Q: What does r²SCAN+D3(BJ) give for NiAs-type SnCu [P63/mmc]?
A: The density of states within about 0.4 eV of the Fermi level is 0.310 states/eV per atom.

Q: What does PBEsol give for perovskite YVO3 [Pnma]?
A: The density of states within about 0.4 eV of the Fermi level is 0.476 states/eV per atom, the spin polarisation near the Fermi level is 97.00 % and the largest spin moment on one atom is 1.536 μB.
Experiment gives it an ordered moment of 1.6 μB (distorted perovskite, below 71 K, for V, neutron scattering).

Q: What does r2SCAN give for Sc_Ba in cubic BaMoO3 (25% Sc) (remark: doubtful: the cell's symmetry or starting geometry may have kept it from a lower structure)?
A: The density of states within about 0.4 eV of the Fermi level is 0.590 states/eV per atom.

Q: What does BEEF-vdW give for Ga_In in Ba-Cu-In compound BaCu2In [R-3m] (1 in 8)?
A: The density of states within about 0.4 eV of the Fermi level is 0.546 states/eV per atom.

Task: estimate the PBEsol result for O_i^{×} in hafnium tantalum carbide (HfTa3C4) [Cmmm] (32-atom cell).
Answer: density of states within about 0.4 eV of the Fermi level 0.275 states/eV per atom

Task: estimate the r2SCAN result for P_O (next to 2 Ti and 1 V) in tungsten titanium vanadium oxide (WTi2VO8) [Cmmm] (1 in 16) (remark: not the ground state).
Answer: density of states within about 0.4 eV of the Fermi level 0.293 states/eV per atom, spin polarisation near the Fermi level 53.96 %, net spin moment of the cell 5 μB and largest spin moment on one atom 2.103 μB

Task: estimate the PBEsol result for Pd6SiSb2 [P31m].
Answer: density of states within about 0.4 eV of the Fermi level 0.334 states/eV per atom

Task: estimate the vdW-DF2 result for the Pd-Au compound Pd3Au8 [C2/m].
Answer: density of states within about 0.4 eV of the Fermi level 0.300 states/eV per atom

Q: What does r2SCAN give for Hf_Sc (site 2 of 4) in Sc-Zr-In compound Sc9ZrIn2 [P4/mmm] (5.56% Hf)?
A: The density of states within about 0.4 eV of the Fermi level is 1.243 states/eV per atom.

Task: estimate the r²SCAN+rVV10 result for C_i^{×} in Sr-Zn compound SrZn [Pnma] (32-atom cell).
Answer: density of states within about 0.4 eV of the Fermi level 0.744 states/eV per atom

Q: What does r2SCAN give for Fe_Co (14-fold site) in Co-Al compound Co5Al6 [C2/m] (1 in 15)?
A: The density of states within about 0.4 eV of the Fermi level is 0.409 states/eV per atom.

Task: estimate the PBEsol result for a neutral Zr interstitial in HfZr2Pd4As4 [P1] (33-atom cell).
Answer: density of states within about 0.4 eV of the Fermi level 0.408 states/eV per atom

Task: estimate the r2SCAN result for In substituting for Si (site 2 of 3) in Y2RuIr3Si4 [C222] (1 in 12).
Answer: density of states within about 0.4 eV of the Fermi level 0.461 states/eV per atom

Task: estimate the r2SCAN result for hafnium zirconium silver nitride (Hf2ZrAgN) [P2/m].
Answer: density of states within about 0.4 eV of the Fermi level 0.486 states/eV per atom

Task: estimate the MS-B86bl result for Al_Ge in titanium germanide (Ti3Ge) [I4/mmm] (1 in 9).
Answer: density of states within about 0.4 eV of the Fermi level 1.031 states/eV per atom

Task: estimate the r2SCAN result for Ga_B in magnesium beryllium rhodium boride (Mg2BeRh5B2) [P4/mbm] (1 in 8).
Answer: density of states within about 0.4 eV of the Fermi level 0.321 states/eV per atom

Q: What does r2SCAN give for a neutral P vacancy in La2PTe [R-3m] (28-atom cell)?
A: The density of states within about 0.4 eV of the Fermi level is 0.474 states/eV per atom.

Task: estimate the HSE06 result for Ta_Hf in Hf-Pt-Ga compound HfPtGa6 [R-3m] (25% Ta).
Answer: density of states within about 0.4 eV of the Fermi level 0.228 states/eV per atom

Q: What does r²SCAN+SOC give for V_Sn^{×} (site 2 of 2) in Ag-In-Sn compound Ag12InSn3 [P4/mmm] (32-atom cell) (remark: doubtful)?
A: The density of states within about 0.4 eV of the Fermi level is 0.312 states/eV per atom.

Task: estimate the PBEsol result for V_Cu^{×} (site 1 of 4) in copper indium silicide (Cu6InSi) [Pmm2] (32-atom cell).
Answer: density of states within about 0.4 eV of the Fermi level 0.310 states/eV per atom

Task: estimate the MVS result for a neutral Zr vacancy (12-fold site) in Sc3ZrO [Cm] (30-atom cell).
Answer: density of states within about 0.4 eV of the Fermi level 0.914 states/eV per atom

Task: estimate the r2SCAN result for Ga2AlN2P [P63mc].
Answer: density of states within about 0.4 eV of the Fermi level 0.041 states/eV per atom

Q: What does PBEsol give for V_As^{×} in niobium nickel arsenide (Nb4NiAs) [P4/mcc] (24-atom cell)?
A: The density of states within about 0.4 eV of the Fermi level is 1.023 states/eV per atom.

Q: What does rev-vdW-DF2 give for CaRh6As4 [P-6m2]?
A: The density of states within about 0.4 eV of the Fermi level is 0.489 states/eV per atom.